Simulation summary

formula  symmetry  case  functional  remark  result  experimental value
ordered Sc0.8Ga0.2N  C2/m  +1% biaxial strain in the (100) plane  GGA-PBE  -  lattice parameter along the a axis 10.46 Å; b-axis lattice constant 3.198 Å; length of lattice vector c 7.815 Å; density 4.660 g cm⁻³; mean nearest-neighbour distance 2.235 Å; minimum first-shell distance around Ga 2.227 Å  -
TiZn2  P63/mmc  -1.5% uniaxial strain along [11-20], other dimensions held  TPSS  -  density of states within about 0.4 eV of the Fermi energy 0.657 states/eV per atom; spin polarization ratio near the Fermi energy -13.47 %; maximum local spin moment 0.948 Bohr magnetons  -
hcp Pd  P63/mmc  +1% biaxial strain in the (10-10) plane  GFN1-xTB (tight binding)  -  cell volume per atom 15.9 Å³ per atom  unstrained Pd (Fm-3m): volume = 14.75 Å³/atom (diffraction)
hexagonal HgO  -  -  r²SCAN+D3(BJ)  -  electron effective mass 2.16 mₑ  -
tausonite (SrTiO3)  -  -  GGA-PBEsol  without LO-TO splitting  highest optical phonon frequency at Γ 535 cm⁻¹  highest zone-centre phonon = 544 cm⁻¹ (cubic perovskite, single crystal, 300 K, infrared ellipsometry)
GeF2  Pnma  +1.5% biaxial strain in the (010) plane  PBE+D3(BJ)  -  lattice parameter along the a axis 8.550 Å; b-axis lattice constant 5.322 Å; length of lattice vector c 4.426 Å; density 3.649 g cm⁻³; mean nearest-neighbour distance 1.901 Å; minimum first-shell distance around Ge 1.852 Å  unstrained GeF2 (orthorhombic, P212121): density = 3.64 g/cm³ (298 K)
ordered MoSe0.25Te1.75  Pm  -  rVV10  -  cell volume per atom 26.0 Å³ per atom  -
ordered Hf0.5Zr0.5O2  P4/mmm  -  GW (G0W0 from PBE)  -  calculated E_gap 4.76 eV  -
rutile (TiO2)  -  at 6 GPa  GFN1-xTB (tight binding)  -  electron effective mass 1.07 mₑ  TiO2 (anatase, I41/amd) at ambient pressure: electron mass = 1 m_e (smallest effective mass, slightly oxygen-deficient)
1T-HfS2  -  +2% uniaxial strain along [1-100]  PBE+D3(BJ)  -  static εr 30.4  unstrained HfS2 (CdI2 type, P-3m1): static permittivity = 20.5 (in the basal plane, 298 K, from oscillator fit to reflectance, infrared reflectance)
TaNb2C3  C2/m  C2/m order with 44% unlike pairs  GGA-PBE  doubtful: it includes the strain energy of another functional's geometry  ΔEf -0.54 eV/atom  -
CdCoO3  P4/mmm  at 2 GPa  GGA-PBEsol  -  relative change in volume ΔV/V0 -1.138 %  -
Ag2Cu3InSn2  Pm  -1% uniaxial strain along [010]  MACE-MPA-0 (machine-learned potential)  -  cell volume per atom 18.7 Å³ per atom  -
Zr4SSe6Te  Pm  -  PBE+D3(BJ)  -  ΔEf -1.18 eV/atom  -
In2Ga3PAs4  R3m  -  GGA-PBEsol  -  ΔEf -0.25 eV/atom  -
MnFeCo2Pt2Ni2  P4/mmm  -  GGA-PBE  -  lattice parameter along the a axis 3.776 Å; length of lattice vector c 14.12 Å; density 12.14 g cm⁻³; mean nearest-neighbour distance 2.523 Å; minimum first-shell distance around Mn 2.530 Å; d_max from Mn to its first coordination shell 2.682 Å  -
Fe2Co2Pt3  I4mm  -  LDA  doubtful: it includes the strain energy of another functional's geometry  ΔEf -0.02 eV/atom  -
SrAl2HfO6  Imm2  -  r²SCAN  doubtful: it includes the strain energy of another functional's geometry  ΔEf -3.39 eV/atom  -
WNb  Cmmm  -  r²SCAN  -  cell volume per atom 16.8 Å³ per atom  -
NbZrGe2Si8  Amm2  -  r²SCAN  -  cell volume per atom 17.4 Å³ per atom  -
AuCu3-type ScIn3  Pm-3m  -1.5% biaxial strain in the (111) plane  SCAN  -  density of states within about 0.2 eV of the Fermi energy 0.464 states/eV per atom  -
ordered W0.5Mo0.5N  R3  -  MACE-MPA-0 (machine-learned potential)  -  Voigt–Reuss–Hill shear modulus 223.6 GPa; isotropic Young's modulus in the Voigt–Reuss–Hill (VRH) scheme 574.6 GPa; elastic modulus C11 713.0 GPa; elastic modulus C12 331.8 GPa; elastic modulus C13 243.7 GPa; elastic modulus C33 955.8 GPa  -
wurtzite ZnSe  P63mc  -  PET-OMat-S (machine-learned potential)  -  cell volume per atom 23.6 Å³ per atom  volume = 22.39 Å³/atom (diffraction)
WSSe  -  sheet  r²SCAN  doubtful  valence band maximum below the vacuum level 5.29 eV  -